Simulation summary

WC run on CdGa2Se4 (space group P-42m) finished: ΔE_f = -0.57 eV per atom
LDA run on Al3P2As (space group P3m1) (remark: doubtful: it includes the strain energy of another functional's geometry) finished: ΔE_f = -0.55 eV per atom
GGA-PBE run on WMnAs (space group P4/nmm) finished: ΔE_f = 0.16 eV per atom
PBE+D3(BJ) run on GeSiO4 (space group C2) finished: ΔE_f = -2.10 eV per atom
rev-vdW-DF2 run on BiSbTe3 (space group C2/m), sheet, 1 ML (remark: doubtful: it includes the strain energy of another functional's geometry) finished: ΔE_f = -0.10 eV per atom
r²SCAN run on WMo (space group Cmmm) (remark: doubtful: it includes the strain energy of another functional's geometry) finished: ΔE_f = 0.01 eV per atom
r2SCAN+rVV10 run on GeSb2Se2Te2 (space group R3m) (remark: doubtful: it includes the strain energy of another functional's geometry) finished: ΔE_f = 0.00 eV per atom
GGA-PBEsol run on β-silicon nitride finished: ΔE_f = -1.26 eV per atom [measured: formation enthalpy = -828 kJ/mol, or -1.226 eV/atom (powder, 298.15 K, fluorine combustion calorimetry)]
PBE+D3(BJ) run on CuZnAsBr (space group R3m), sheet, 1 ML finished: ΔE_f = -0.10 eV per atom
LDA run on Zr2CN (space group P4/nmm) (remark: doubtful: it includes the strain energy of another functional's geometry) finished: ΔE_f = -1.59 eV per atom
GGA-PBEsol run on B2NP (space group R3m) (remark: doubtful: it includes the strain energy of another functional's geometry) finished: ΔE_f = -0.33 eV per atom
MACE-MPA-0 (machine-learned potential) run on Zn3SeTe2 (space group Imm2) finished: ΔE_f = -0.56 eV per atom
GGA-PBE run on Cs2AgCuO2 (space group C2/m) finished: ΔE_f = -0.88 eV per atom
GGA-PBEsol run on TiSnSe4 (space group Imma) finished: ΔE_f = -0.68 eV per atom
MACE-MPA-0+D3(BJ) (machine-learned potential) run on MgSn3O4 (space group Amm2) finished: ΔE_f = -1.71 eV per atom
r²SCAN run on PbSe (space group Cmcm) (remark: doubtful: it includes the strain energy of another functional's geometry) finished: ΔE_f = -0.64 eV per atom [measured: PbSe (clausthalite, Fm-3m): formation enthalpy = -24.6 kcal/mol]
vdW-DF2 run on LuS (lutetium monosulfide) (space group P6_3/mmc) (remark: doubtful: it includes the strain energy of another functional's geometry) finished: ΔE_f = -1.76 eV per atom [measured: LuS (Fm-3m): formation enthalpy = -416.6 kJ/mol, or -2.159 eV/atom (powder, 298 K, Knudsen effusion mass spectrometry with Gibbs-Duhem integration)]
SevenNet-l3i5 (machine-learned potential) run on SiSn (space group F-43m) finished: ΔE_f = 0.16 eV per atom
PET-OMAD-S (machine-learned potential) run on In3Ga5As8 (space group Amm2) finished: ΔE_f = -0.25 eV per atom
r²SCAN run on Cs2Ag2TiTe4 (space group P4_2/mcm) finished: ΔE_f = -0.89 eV per atom
GGA-PBE run on NbMoN2 (space group P3m1) finished: ΔE_f = -0.74 eV per atom
PET-MAD-S 1.6 (machine-learned potential) run on PdPtF6 (space group R-3) finished: ΔE_f = -1.42 eV per atom
GGA-PBEsol run on AuCu2Sn3 (space group Cm) (remark: doubtful: it includes the strain energy of another functional's geometry) finished: ΔE_f = -0.11 eV per atom
GGA-PBEsol run on TaSbO5 (space group Cc) (remark: doubtful: it includes the strain energy of another functional's geometry) finished: ΔE_f = -2.11 eV per atom